{"formula": "strontium indium vanadium fluoride SrInVF6", "sg": "P312", "xc": "r²SCAN", "volume [Å³/atom]": 18.3}
{"formula": "tungsten aluminum carbide W5Al2C3", "sg": "R-3m", "case": "-4.5% (11-20) biaxial strain, out-of-plane dimension fixed", "xc": "GGA-PBEsol", "density of states within about 0.2 eV of the Fermi level [states/eV per atom]": 0.567, "energy relative to the unstrained cell [meV/atom]": 108.2, "mean in-plane stress, positive in tension [GPa]": -32.68}
{"formula": "ordered Mg0.25Hg0.75Se", "sg": "Pc", "xc": "GGA-PBEsol", "energy of formation [eV/atom]": -0.44}
{"formula": "AlInB8P6Sb4", "sg": "Pm", "case": "uniaxial strain ∥ [010]: +2%", "xc": "LDA", "computed band gap [eV]": 0.17}
{"formula": "sodium ruthenium oxide NaRuO3", "sg": "R-3c", "xc": "GGA-PBEsol", "remark": "not the ground state", "density of states within about 0.4 eV of the Fermi level [states/eV per atom]": 0.701, "spin polarisation near the Fermi level [%]": 9.58}
{"formula": "strontium lead telluride SrPb2Te3", "sg": "P-3m1", "xc": "LDA (VWN)", "mean electron mass [m_e]": 0.16}
{"formula": "Nb-Ru-Al compound Nb4Ru5Al", "sg": "P4/mmm", "xc": "PET-OMat-S (machine-learned potential)", "energy of formation [eV/atom]": -0.32}
{"formula": "SrNbNO2", "sg": "P4mm", "xc": "r²SCAN", "computed smallest direct gap [eV]": 2.233, "experiment": "SrNbNO2 (alloy, I4/mcm): band gap = 1.9 eV (optical absorption edge)"}
{"formula": "PbMg2Se2Te", "sg": "Immm", "case": "uniaxial strain ∥ [001]: +1.5%", "xc": "HSE", "computed band gap [eV]": 1.02}
{"formula": "Mg2Cd3S3Se2", "sg": "Imm2", "xc": "HSE", "computed band gap [eV]": 2.37}
{"formula": "manganese sulfide Mn2S3", "sg": "R-3c", "case": "at a pressure of 4.5 GPa", "xc": "r²SCAN", "density of states within about 0.2 eV of the Fermi level [states/eV per atom]": 0.417, "largest spin moment on one atom [μB]": 2.680}
{"formula": "TaMoCo5Cu", "sg": "P4/mmm", "xc": "r²SCAN+rVV10", "energy of formation [eV/atom]": 0.08}
{"formula": "MgBe4SSe4", "sg": "R3m", "xc": "GGA-PBEsol", "hole mass (harmonic mean over directions) [m_e]": 0.580}
{"formula": "rhenium telluride ReTe2", "sg": "P-6m2", "xc": "r²SCAN-L", "density of states within about 0.4 eV of the Fermi level [states/eV per atom]": 0.723}
{"formula": "AgCdSbS4", "sg": "I-4", "xc": "HSE", "volume [Å³/atom]": 27.4}
{"formula": "MgMn3Se2Te2", "sg": "P3m1", "xc": "vdW-DF2", "largest spin moment on one atom [μB]": 4.607}